formula; symmetry; case; theory; remark; result; experiment
Ba1 Ni3; No. 166; +2% axial strain in the [0001] direction; DFT (r2SCAN); doubtful; "c-axis lattice parameter 16.27 Å; distance from barium to the closest atom in its first coordination shell 2.928 Å; longest center-to-vertex distance in the Ba coordination polyhedron 2.928 Å"; -
ordered Sn0.25Ge1.75C; No. 156; +0.5% axial strain in the [11-20] direction; PET-MAD-S 1.6 (machine-learned potential); -; minimum optical phonon frequency ω_min at the Γ point (imaginary modes negative) 51.35 cm⁻¹; -
LiSnAs; P3m1; on the lattice of LiSnP; hybrid DFT (HSE06); -; calculated minimum direct energy gap 2.246 eV; -
BaCuNiGa; R3m; on the lattice of BaIrNiGa; DFT (PBEsol); -; "(ρλ)_ab 10.27 10⁻¹⁶ Ω m²; c-axis resistivity–mean free path product 26.42 10⁻¹⁶ Ω m²"; -
Ba3 O7 Sn2; No. 65; -; DFT (r2SCAN); -; cell volume per atom 15.7 A^3/atom; -
ordered InTe0.5Se0.5; No. 99; -; WC; -; "DOS near EF (about ±0.2 eV) 0.413 states/eV per atom; mean Fermi speed 8.886 10⁵ m/s"; -
La3Zn2Al; P4/mmm; -; optB88-vdW; doubtful: it includes the strain energy of another functional's geometry; formation enthalpy -0.36 eV/atom; -
Al3 In1 P3 Sb1; No. 156; -; sX-LDA; -; calculated band gap Eg 0.76 eV; -
Ag1 Ga1 Mg2 Te4; No. 121; -; DFT (r2SCAN); -; cell volume per atom 32.3 A^3/atom; -
tin tetraiodide; No. 215; -; r2SCAN+D3(BJ); without LO-TO splitting; highest-frequency Γ mode without LO–TO splitting 204 cm⁻¹; -
Li2 Sc2 Se3 Te1; No. 5; -; HSE06+BSE; -; "EB of the lowest-lying direct exciton 0.727 eV; energy of the first bright exciton 2.428 eV"; -
Al1 Cu2 Ta1; No. 225; -; DFT (PBEsol); -; bulk modulus B0 175 GPa; -
SOF2; Pca21; -; HSE06+D3(BJ); -; calculated minimum direct energy gap 7.024 eV; -
BeZnTe2; P-4m2; -; DFT (PBEsol); -; cell volume per atom 24.9 A^3/atom; -
Zn2Cd5Te7; Imm2; -; DFT (r2SCAN); -; electron effective mass 0.10 m0; -
Cd2Pb2P3Sb; C2; -; r2SCAN+rVV10; -; cell volume per atom 28.8 A^3/atom; -
β-mercuric sulfide; -; biaxially strained by +2% in the (001) plane; DFT (r2SCAN); -; minimum optical phonon frequency ω_min at the Γ point (imaginary modes negative) 142.0 cm⁻¹; -
Ag1 Ni5; No. 123; same cell size and shape as Ni5Cu; DFT (PBEsol); without LO-TO splitting; highest-frequency Γ mode without LO–TO splitting 340 cm⁻¹; -
diyttrium carbide; No. 194; -; optPBE-vdW; -; calculated band gap Eg 0.00 eV; Y2C (R-3m): band gap = 0 eV (metallic, no gap)
aluminium niobate; No. 119; biaxially strained by -1% in the (001) plane; AM05; -; calculated band gap Eg 1.73 eV; -
Ba1 Cu2 Ge1 S4; No. 152; -; AM05; -; cell volume per atom 21.3 A^3/atom; Ba1 Cu2 Ge1 S4 (P31): volume = 21.65 Å³/atom (diffraction)
C2 Ti3; No. 12; -; optB86b-vdW; doubtful: it includes the strain energy of another functional's geometry; formation enthalpy -0.88 eV/atom; -
MnGaO3; P63/mmc; on the lattice of NiGaO3; hybrid DFT (HSE06); -; net magnetic moment μ 0.80 μB/atom; -
chalcopyrite copper indium diselenide; No. 122; biaxially strained by +2.4% in the (110) plane; r2SCAN+rVV10; -; cell volume per atom 24.9 A^3/atom; unstrained CuInSe2 (I-42d): volume = 24.30 Å³/atom (293 K, diffraction)
C2 Li1 O2; No. 12; biaxially strained by +2% in the (010) plane; DFT (r2SCAN); without LO-TO splitting; highest-frequency Γ mode without LO–TO splitting 1838 cm⁻¹; -
Al1 Nb1 Ru1; No. 63; -; vdW-DF2; -; DOS near EF (about ±0.2 eV) 0.509 states/eV per atom; -
B1 Cu2 In1 Se4; No. 82; -; PET-MAD-S 1.6 (machine-learned potential); -; cell volume per atom 20.6 A^3/atom; -
HP1-SiS2; P21/c; -; r2SCAN+D3(BJ); -; cell volume per atom 22.8 A^3/atom; SiS2 (I-42d): volume = 21.34 Å³/atom (diffraction)
Au2 In1 Pd2 Sb1; No. 115; -; vdW-DF-cx; doubtful: it includes the strain energy of another functional's geometry; formation enthalpy -0.11 eV/atom; -
Ti4Bi2Sb5As; Amm2; +2.4% biaxial strain in the (010) plane, other dimensions held; r2SCAN+D3(BJ)-ATM; -; "DOS near EF (about ±0.4 eV) 0.415 states/eV per atom; E(ε) − E(0) 16.23 meV per atom; average in-plane stress (σxx + σyy)/2 (tensile > 0) 4.839 GPa"; -
ordered GeS1.5Se0.5; No. 6; +2% (100) biaxial strain, out-of-plane dimension fixed; rVV10; -; "E(ε) − E(0) 8.442 meV per atom; average in-plane stress (σxx + σyy)/2 (tensile > 0) 3.030 GPa"; -
Nb2AlSiGe; Imm2; -; hybrid DFT (HSE06); -; Debye temperature (elastic) 493.2 K; -